First-principles data

According to rev-vdW-DF2, La2RhIn4Ge2 [#139] has an average DOS within approximately ±0.2 eV of the Fermi level of 0.461 states/eV per atom.

At the optB88-vdW level, chromium diboride (CrB2) [#166] shows an average DOS within approximately ±0.2 eV of the Fermi level of 0.408 states/eV per atom.

According to AM05, Ti2InSi [#123] (on the lattice of Ti2InGa) has an average DOS within approximately ±0.2 eV of the Fermi level of 0.638 states/eV per atom and an average electron speed at the Fermi level of 3.181 10⁵ m/s.

At the DFT-HSE06 level, Lu3ZrAs4 [#65] (on the lattice of Y3ZrAs4) shows an average DOS within approximately ±0.2 eV of the Fermi level of 0.216 states/eV per atom.

According to MN15-L, HfWVTe6 [#156] has an average DOS within approximately ±0.2 eV of the Fermi level of 0.488 states/eV per atom, a spin polarization near EF of 44.35 % and a max. atomic spin moment ms of 2.034 μ_B.

At the PBEsol+D3 level, BaAl4 [#139] (-0.75% biaxial strain in the (001) plane) shows an average DOS within approximately ±0.2 eV of the Fermi level of 0.257 states/eV per atom, a strain energy per atom of 0.784 meV per atom and a direction-averaged in-plane stress σip (positive for tension) of -0.780 GPa.

According to DFT (LDA), dicobalt boride (Co2B) [#194] (on the lattice of Pt2B) has an average DOS within approximately ±0.2 eV of the Fermi level of 1.226 states/eV per atom, a spin polarization near EF of -62.05 % and a max. atomic spin moment ms of 1.145 μ_B. Experimentally, unstrained Co2B (I4/mcm) has an ordered moment of 0.764 μB (for Co, saturation magnetization).

According to r2SCAN+rVV10, Ge3S2Te4 [#156] (at 1 GPa) has an average DOS within approximately ±0.2 eV of the Fermi level of 0.604 states/eV per atom.